DFT results

## cubic ZnS
HSE06@PBE results
calculated minimum direct band gap: 3.400 eV
lab value: band gap = 3.7 eV (zincblende, 300 K)

## Cu2O [Pn-3m], +1.5% uniaxial strain along [001]
HSEsol results
calculated minimum direct band gap: 1.881 eV
lab value: unstrained Cu2O (cubic cuprite, Pn-3m): band gap = 2.17 eV (4 K, optical spectroscopy)

## orthorhombic ordered Mg0.625Cd0.375S [P222]
r²SCAN results
calculated minimum direct band gap: 2.982 eV

## orthorhombic ordered PbZr0.5Ti0.5O3 [Pmm2], (001) plane strained biaxially by -1.5%
SCAN results
calculated minimum direct band gap: 2.724 eV